- InSbSe3, Sb_In^{0} in a sheet, calculated in a cell of 35 atoms: HISS (remark: doubtful) VBM depth below vacuum 5.97 eV
- barium trisulfide in Aea2, (010) slab, 8.6 Å thin film: PBEsol+D3 EA 3.08 eV
- Ga2AlAs3 in R3, Ge_Al (site 1 of 2), 1/8 substitution: N12 (remark: doubtful) net μ_spin per cell 0.001 μ_B, largest atomic spin magnetic moment 0.000 μ_B
- ordered Cs1.5K0.5S in P-4m2, Bi_S, 1/8 substitution: HSE lattice parameter a 5.751 angstrom, c 8.162 angstrom, average bond length at the dopant site (8 nearest neighbors) 3.743 angstrom, volumetric strain based on volume per atom 5.011 %
- Pd5Au2Sb in I4/mmm, (100) slab, 10.2 Å thin film: r²SCAN vacuum work function 4.84 eV
- CaMoO4 in I41/amd, (110) surface, 5.2 Å film: r2SCAN+rVV10 calculated band-gap energy 4.42 eV; vs observed: bulk CaMoO4 (tetragonal scheelite, I41/a): band gap 3.79 eV (powder, UV-vis diffuse reflectance)
- YLuO3 in R-3: HSE atomic volume 14.1 Å^3/atom
- Zr4BN3 in Pm-3m, V_B^{0}, calculated in a cell of 32 atoms: vdW-DF3-opt2 mean density of states in a window of roughly ±0.4 eV centred on E_F 0.311 states/eV per atom
- WCo2Al in P4/mmm, (110) slab, 3.8 Å thin film: r2SCAN+rVV10 vacuum work function 4.69 eV
- In4AlN2As3 in R3m, (11-20) slab, 3.9 Å thin film: GGA-PBEsol EA 3.61 eV
- AuSn4Sb3 in Pmn21: r2SCAN+SOC mean density of states in a window of roughly ±0.4 eV centred on E_F 0.166 states/eV per atom
- IrSn in P-3m1, Be_Sn, 1/18 substitution: HSEsol mean density of states in a window of roughly ±0.4 eV centred on E_F 0.284 states/eV per atom
- ordered Sb2S1.5Se1.5 in Pmc21, nanosheet, 2-layer: r2SCAN+D3(BJ) (remark: doubtful) EA 4.38 eV
- Ba2LaRuO6 in P-1, Co_Ru, 1/4 substitution: HSE (remark: not the ground state; doubtful) calculated widest gap in the density of states around E_F 1.571 eV
- ZrNH in F-43m, (110) slab, 3.5 Å thin film: GGA-PBEsol specific surface energy 1.21 J/m²
- TiMoSiGe in Pmm2, Bi_Ge, 1/8 substitution: HSE mean density of states in a window of roughly ±0.4 eV centred on E_F 0.440 states/eV per atom
- La2Au4GaGe3 in C222: GGA-PBEsol mean density of states in a window of roughly ±0.4 eV centred on E_F 0.359 states/eV per atom
- Co3Pt2Ni3 in P-4m2: GGA-PBEsol mean density of states in a window of roughly ±0.4 eV centred on E_F 1.233 states/eV per atom, DOS spin polarization near E_F -54.64 %, largest atomic spin magnetic moment 1.810 μ_B
- 1T-hafnium(IV) sulfide, Re_Hf, 1/9 substitution: r2SCAN50 calculated widest gap in the density of states around E_F 4.072 eV, calculated HOMO-LUMO energy gap ΔE_HL 4.072 eV, net μ_spin per cell 3 μ_B, largest atomic spin magnetic moment 2.239 μ_B; vs observed: undoped HfS2 (P-3m1): band gap 1.96 eV
- ordered HgS0.25Te0.75 in P-4m2, Ag_Hg (next to 4 Te), 1/16 substitution: GGA-PBEsol (remark: doubtful) net μ_spin per cell 0.243 μ_B, largest atomic spin magnetic moment 0.026 μ_B
- CaCuAs in I41md, (110) slab, 7.2 Å thin film: GGA-PBEsol VBM depth below vacuum 4.04 eV
- Fe6Ga2B in P31m, Ge substituting for Ga, 1 in 6: HSE mean density of states in a window of roughly ±0.4 eV centred on E_F 0.313 states/eV per atom, DOS spin polarization near E_F -33.74 %, net μ_spin per cell 47.8 μ_B, largest atomic spin magnetic moment 2.983 μ_B
- CaYAsS in R3m: GGA-PBEsol bulk modulus B_0 67 GPa
- hafnium(IV) silicate in I41md: WC calculated band-gap energy 3.29 eV; vs observed: HfSiO4 (amorphous): band gap 6.0 eV